Calculated properties

ordered Ga0.75Al0.25P0.75Sb0.25 (R3m, No. 160) by PBEsol+D3(BJ) (remark: doubtful: it includes the strain energy of another functional's geometry) -> heat of formation -0.26 eV/atom
ordered CuNiZn2Si0.5Ge0.5 (P2/m, No. 10) by HSE06 -> heat of formation -0.17 eV/atom
ordered Hf0.5Zr0.25Ti0.25N (C2/m, No. 12) by LDA (remark: doubtful: it includes the strain energy of another functional's geometry) -> heat of formation -2.38 eV/atom
CaO2 (Pna21) by MACE-MPA-0 (machine-learned potential) -> heat of formation -2.13 eV/atom [observed: CaO2 (I4/mmm): formation enthalpy -2.277 eV/atom]
Co2Ni3Si10 (I4/mmm) by MS1 (remark: doubtful: it includes the strain energy of another functional's geometry) -> heat of formation -0.30 eV/atom
ScNi (Pm-3m, No. 221) by PBEsol -> heat of formation -0.50 eV/atom [observed: formation enthalpy -89.4 kJ/mol (powder, direct synthesis calorimetry)]
CuGaSe2 (I-42m, No. 121) by r2SCAN -> heat of formation -0.45 eV/atom [observed: CuGaSe2 (I-42d): formation enthalpy -316.6 kJ/mol]
Ga2Al5P4Sb3 (R3m) by LDA -> heat of formation -0.29 eV/atom